crystal, symmetry, system, functional, remark, ω_max(Γ) [cm^-1], experiment
MgSrBr4, "P4/mmm, #123", -, PBEsol, doubtful; without LO-TO splitting, 321, -
L12 Rh3Ta, "Pm-3m, #221", -, PBEsol, without LO-TO splitting, 229, -
TlYBr4, "Cmmm, #65", +1.5% strain applied along the [001] axis, PBEsol, without LO-TO splitting, 194, -
RuGa2, "P4/mmm, #123", -, PBE, without LO-TO splitting, 267, -
zircon-type ScPO4, "I41/amd, #141", +0.75% strain applied along the [110] axis, PBEsol, without LO-TO splitting, 1053, -
MgGeN2, I-42d, -, PBEsol, without LO-TO splitting, 736, -
BiSn2ScO6, "Amm2, #38", -, SevenNet-0 (machine-learned potential), without LO-TO splitting, 581, -
TaLaO4, "Cmmm, #65", -, PBEsol, without LO-TO splitting, 786, "TaLaO4 (P21/c): highest zone-centre phonon = 832 cm⁻¹ (polycrystal, 97.5% dense, infrared reflectivity fit)"
trigonal Te, "P3221, #154", -, r2SCAN, without LO-TO splitting, 142, "highest zone-centre phonon = 141.1 cm⁻¹ (hexagonal (trigonal) tellurium, Raman)"
ordered InAs0.5P0.5, "P-4m2, #115", -, PET-OMAD-S (machine-learned potential), without LO-TO splitting, 297, -
BaHF, "F-43m, #216", -, PBEsol, without LO-TO splitting, 746, -
Sc2PBr, P4/mmm, -, PBEsol, without LO-TO splitting, 208, -
Al5NbTi2, "Pmm2, #25", -, PET-OMat-S (machine-learned potential), without LO-TO splitting, 349, -
HfSn2SiO8, "Cmm2, #35", -, MACE-MPA-0 (machine-learned potential), without LO-TO splitting, 789, -
GaSb-I, -, -, LAK, without LO-TO splitting, 237, "highest zone-centre phonon = 226 cm⁻¹ (by Raman scattering, on a bulk sample)"
YLuO3, "P3m1, #156", in the unit cell of LaYO3, LDA, without LO-TO splitting, 480, -
hcp Ru, P63/mmc, -, optB88-vdW, without LO-TO splitting, 252, -
InGa2P3, P3m1, -3.6% biaxial strain in the (11-20) plane, GFN1-xTB (tight binding), without LO-TO splitting, 392, -
VTi3Si4, "Pm, #6", -, PET-OMAD-S (machine-learned potential), without LO-TO splitting, 470, -
perovskite-type NbRbO3, "Amm2, #38", +2.4% strain applied along the [001] axis, PBEsol, without LO-TO splitting, 631, -
DyMgSrSbO6, "F-43m, #216", -, SevenNet-0 (machine-learned potential), without LO-TO splitting, 827, -
PdAuTa6, "Pm-3, #200", -, SevenNet-l3i5 (machine-learned potential), without LO-TO splitting, 199, -
HfSnS4, "P-3m1, #164", -, PET-OMAD-S+D3(BJ) (machine-learned potential), without LO-TO splitting, 358, -
rutile-type MgF2, -, -, RPBE, without LO-TO splitting, 471, "highest zone-centre phonon = 511.2 cm⁻¹ (rutile, single crystal, 300 K, Raman spectroscopy)"
Hf2Rh, I4/mcm, -, PBEsol, without LO-TO splitting, 223, -
Ge2ZrTiO6, Pmm2, -, MACE-MPA-0 (machine-learned potential), doubtful: it relaxed to a cell whose proportions differ from the given one's by over 8%; without LO-TO splitting, 815, -
Ti, P6/mmm, -, EAM (force field), without LO-TO splitting, 287, -
TiMoNb2Co8, P3m1, -, SevenNet-0 (machine-learned potential), without LO-TO splitting, 334, -
CoNiAl2, P4/mmm, at 8 GPa, MEAM (force field), doubtful: it relaxed to a cell whose proportions differ from the given one's by over 8%; without LO-TO splitting, 469, -
B20 CoSi, -, under biaxial strain of +2.4% in the (111) plane, r2SCAN, without LO-TO splitting, 439, "unstrained CoSi (P213): highest zone-centre phonon = 420 cm⁻¹ (single crystal, infrared reflectivity)"
ordered KCl0.5Br0.5, "R-3m, #166", +2.25% biaxial (0001) strain at constant perpendicular cell length, PBEsol, without LO-TO splitting, 140, -
WC-type NbN, P-6m2, -, PBEsol, without LO-TO splitting, 548, -